Simulation summary

Formula, Symmetry, Case, Theory, Mean atomic volume [Å³/atom], experiment
orthorhombic CW₂, Pbcn, +1.6% uniaxial strain along [001], DFT (PBE), 12.7, -
CdHg2ZnTe4, Pmm2, -1.2% uniaxial strain along [001], MACE-MPA-0+D3(BJ) (machine-learned potential), 33.4, -
HgSn2ZnO4, P4/nmm, -, r2SCAN+D3(BJ), 15.1, -
rhombohedral AlCd, R3̄m, -, PET-MAD-S 1.6 (machine-learned potential), 18.9, -
rhombohedral AlLiTe₂, R3̄m, -, PBE+D3(BJ), 23.2, -
orthorhombic NiRu₃, Pmmm, -, DFT (PBEsol), 12.7, -
tetragonal ClFSn, P4/nmm, -, r2SCAN meta-GGA, 19.7, ClFSn (Pnma): volume 22.59 Å³/atom (diffraction)
monoclinic BiFe₂O₆Sb, Cm, +1% biaxial strain in the (100) plane, SevenNet-0 (machine-learned potential), 14.5, -
body-centered cubic Ti, -, -, revPBE, 17.7, "volume 17.68 Å³/atom (298 K, diffraction)"
cubic Ag₃BV₃, Fd3̄m, -, DFT (PBE), 15.1, -
SnGeSi4, P3m1, -, GFN1-xTB (tight binding), 23.8, -
MoReS2Se2, P3m1, -, rev-vdW-DF2, 18.9, -
Hf4CN3, Pmmm, -1.2% uniaxial strain along [001], DFT (PBE), 11.8, -
rhombohedral Al₃As₅In₂, R3m, -, DFT (PBE), 26.1, -
orthorhombic Sb₄Ta₃Zr₃, Amm2, -, DFT (PBE), 21.3, -
wurtzite InSb, P63mc, -1.5% biaxial strain in the (0001) plane, DFT-LDA, 33.2, unstrained InSb (F-43m): volume 33.98 Å³/atom (diffraction)
CdZn4S5, I-4m2, -, DFT (PBE), 21.3, -
cubic NbP, Fm3̄m, -, DFT-LDA, 15.6, -
cubic CrSi, Pm3̄m, -, MACE-MPA-0 (machine-learned potential), 11.9, CrSi (P213): volume 12.33 Å³/atom (diffraction)
tetragonal HfN₃Nb₂, P4/mmm, at 1.5 GPa, r2SCAN meta-GGA, 10.9, -
hexagonal MoP, -, +2.4% biaxial strain in the (0001) plane, DFT (PBEsol), 14.6, unstrained MoP (P-6m2): volume 14.35 Å³/atom (diffraction)
Nb3HfO8, Cmmm, -, r2SCAN+rVV10, 12.0, -
triclinic GeInO₇ScSi, P1, +2.4% biaxial strain in the (001) plane, SevenNet-0 (machine-learned potential), 13.0, -
rhombohedral As₂PbSn, R3m, -, PET-OMAD-S+D3(BJ) (machine-learned potential), 31.5, -